formula	space group	case	functional	remark	result	measured
ordered BaCa2PSb0.5As0.5	No. 107	-	GGA-PBEsol	-	electron effective mass 0.51 m_e	-
GeBiTe3	No. 148	in the unit cell of GeSbTe3	HSE06+D3(BJ)	-	calculated band gap 0.59 eV	-
ZnScIrPt intermetallic	No. 216	-	HSE06 hybrid DFT	-	DOS near EF (about ±0.2 eV) 0.211 states/eV per atom; ⟨vF⟩ 5.219 10⁵ m/s	-
Y6AlGaCN	F-43m	-	GGA-PBEsol	-	ΔHf -0.78 eV per atom	-
ordered Sn0.25Si0.75	No. 156	-	HSE06 hybrid DFT	-	calculated band gap 0.53 eV	-
lanthanum rhodium phosphide (LaRhP)	No. 194	-	GGA-PBEsol	-	min. optical phonon freq. at Γ (imag. as negative) 22.58 cm^-1	-
Rb2ZnBr4	I4/mmm	-	PET-MAD-S 1.6 (machine-learned potential)	without LO-TO splitting	highest phonon wavenumber at q = 0 (without LO–TO splitting) 157 cm^-1	-
zirconium monosilicide	No. 11	-	DFT-LDA	-	mean atomic volume 16.9 A^3/atom	ZrSi (Cmcm): volume 17.49 Å³/atom (diffraction)